First-principles data

CsTiO6I [#149], biaxial ε_∥ = -1%, (0001) plane | r2SCAN+D3(BJ) | static dielectric constant: 9.2
cubic barium zirconate, +4.5% shear deformation between [110] and [001] | SG4 | static dielectric constant: 75.6; vs experimental value: unstrained BaZrO3 (cubic perovskite, Pm-3m): static permittivity 40 (ceramic, 10 K, dielectric spectroscopy)
Ba2CN2Br2 [#12], biaxial ε_∥ = -0.5%, (001) plane | DFT-r2SCAN | static dielectric constant: 7.7
KY2BiO6 [R3], at 8 GPa | r2SCAN+D3(BJ) | static dielectric constant: 10.4
LiInS2 [P3m1] | DFT-PBEsol | static dielectric constant: 14.7
half-Heusler TaIrGe, biaxial ε_∥ = +1%, (110) plane | DFT-PBEsol | static dielectric constant: 26.2
Cs2Rb2K3NaS4 [#42] | DFT-r2SCAN | static dielectric constant: 9.5
K2H6GeO6 [#148] | DFT-PBEsol | static dielectric constant: 6.9